## CuTi2Sb3 (space group P-4m2, No. 115), sheared by +5.4% between the [100] and [001] axes
DFT (LDA) results
electronic DOS in a window of about ±0.2 eV centered on the Fermi energy: 0.771 states/eV per atom
strain energy E_s: 8.955 meV per atom
shear stress τ: 2.804 GPa

## Ga3Al4P6N (space group R3m, No. 160)
PET-MAD-S 1.6 (machine-learned potential) results
remark: without LO-TO splitting
highest Γ-point phonon frequency: 614 cm⁻¹

## SOCl2 (space group P21/c, No. 14), at 2 GPa
SevenNet-0+D3(BJ) (machine-learned potential) results
volume: 19 Å³/atom

## FeCo3Al2 (space group P4/mmm), +0.5% uniaxial strain along [001]
DFT-PBEsol results
avg. transverse strain ε_T: -0.166 %

## Ni5CuIn2 (space group R-3m, No. 166)
PET-OMat-S (machine-learned potential) results
E_form: 0.0 eV atom⁻¹

## C6Cl4S6Ru2 (space group C2/m, No. 12), at 2 GPa
DSH results
calculated bandgap energy: 3.8 eV

## UWN4 (space group P4/mmm, No. 123), under biaxial strain of +1.5% in the (001) plane
SevenNet-l3i5 (machine-learned potential) results
strain energy E_s: 8.118 meV per atom
direction-averaged in-plane stress σ_ip (positive for tension): 7.987 GPa

## Sr2NiI (space group P21/m), on the lattice of Sr2PtI
DFT-PBEsol results
electronic DOS in a window of about ±0.2 eV centered on the Fermi energy: 0.555 states/eV per atom

## CuFeCl3Br (space group P1, No. 1)
PET-OMat-S (machine-learned potential) results
G_VRH: 4.63 GPa
VRH Young's modulus: 11.03 GPa
Poisson's ratio ν_H in the Hill approximation: 0.191
polycrystalline longitudinal elastic wave velocity v_l: 2.042 km/s
transverse acoustic velocity v_T in polycrystalline form: 1.262 km/s
θ_D from elastic constants: 134.7 K

## CuGa3As2Se2 (space group P-4m2)
MACE-MPA-0 (machine-learned potential) results
volume: 23 Å³/atom

## tetragonal CaTiO3 (space group I4/mcm, No. 140), uniaxially strained by -0.75% along [110]
r2SCAN+D3(BJ) results
remark: doubtful
electron effective mass: 0.84 m_e

## Cs2RhCl5 (space group P4/mmm)
SevenNet-0 (machine-learned potential) results
E_form: -1.4 eV atom⁻¹

## V5Ir (space group Cmmm, No. 65), at 2 GPa
vdW-DF-C09 results
electronic DOS in a window of about ±0.2 eV centered on the Fermi energy: 0.777 states/eV per atom

## Mn6GaGe (space group P4/mmm, No. 123), under biaxial strain of -1% in the (100) plane
HSEsol results
remark: doubtful
volume: 15 Å³/atom

## Ce3Ni2B2N3 (space group I4/mmm, No. 139), under biaxial strain of +0.5% in the (001) plane
DFT-PBEsol results
volume: 13 Å³/atom
experiment: unstrained Ce3Ni2B2N3 (I4/mmm): volume = 13.01 Å³/atom (diffraction)

## Y4PdPtN4 (space group Cmmm, No. 65)
TASK results
electronic DOS in a window of about ±0.2 eV centered on the Fermi energy: 0.023 states/eV per atom

## ScRuCuSn (space group F-43m, No. 216)
LAK results
electronic DOS in a window of about ±0.2 eV centered on the Fermi energy: 0.664 states/eV per atom
average Fermi velocity: 4.439 10⁵ m/s

## Y2Co6Al3B (space group P-6m2), -1% uniaxial strain along [0001]
DFT-PBEsol results
lattice parameter a: 5.188 Å
unit-cell edge length c: 6.889 Å
crystal density: 6.445 g/cc
average nearest-neighbor distance: 2.314 Å
minimum first-shell distance around B: 2.106 Å
longest center-to-vertex distance in the B coordination polyhedron: 2.106 Å

## Zn9Ni2Au (space group P4/mmm, No. 123)
DFT-PBEsol results
remark: doubtful
volume: 13 Å³/atom

## CoCuAl (space group P3m1, No. 156)
DFT-HSE06 results
remark: doubtful
volume: 13 Å³/atom

## Cd4S2SeTe (space group P3m1, No. 156), uniaxially strained by -2% along [0001]
PBE0 results
calculated bandgap energy: 1.5 eV

## Mo2IrO6 (space group P-3m1), at 10 GPa
SCAN results
remark: not the ground state
net magnetization: 0.4 μB/atom

## Ge2SnS3 (space group P-3m1, No. 164)
PET-MAD-S 1.6 (machine-learned potential) results
volume: 21 Å³/atom

## epsilon-Ti2N, under biaxial strain of +2.4% in the (100) plane
DFT-PBEsol results
volume: 12 Å³/atom
experiment: unstrained Ti2N (P42/mnm): volume = 12.37 Å³/atom (diffraction)

## TiTaW4 (space group F-43m, No. 216)
DFT-PBEsol results
calculated bandgap energy: 0.0 eV

## Ag2Mn2TiSe6 (space group P-31m, No. 162)
DFT-PBEsol results
volume: 20 Å³/atom

## Cs2Rb2Au2PAs (space group Pm, No. 6)
PET-OMat-S (machine-learned potential) results
lowest ω_opt(Γ) (< 0 if imaginary): 10.38 cm⁻¹

## Re3TiS4Te4 (space group R3m, No. 160)
DFT-HSE06 results
remark: doubtful: it includes the strain energy of another functional's geometry
E_form: -0.6 eV atom⁻¹

## rhombohedral double perovskite Ba2BiSbO6, under biaxial strain of -1% in the (0001) plane
QSGW results
calculated lowest direct bandgap: 4.991 eV
median optical excitation energy: 9.910 eV

## C14H8Te2 (space group P21/c, No. 14)
rVV10 results
lowest ω_opt(Γ) (< 0 if imaginary): 21.80 cm⁻¹

## Mo2V2C3 (space group R3m)
DFT (LDA) results
electronic DOS in a window of about ±0.2 eV centered on the Fermi energy: 0.588 states/eV per atom

## SrRuTeO6 (space group P312, No. 149)
DFT-HSE06 results
calculated bandgap energy: 1.9 eV